DFT results

crystal, space group, functional, cell volume per atom [Å^3/atom], lab value
θ-Al2Cu, I4/mcm, vdW-DF, 15.8, volume 14.96 Å³/atom (diffraction)
CoNi4, No. 87, PBEsol, 10.4, -
ScHI2, R3m, r2SCAN+D3(BJ), 23.7, -
Hf2TaTiV4Ge4, No. 38, r2SCAN, 15.7, -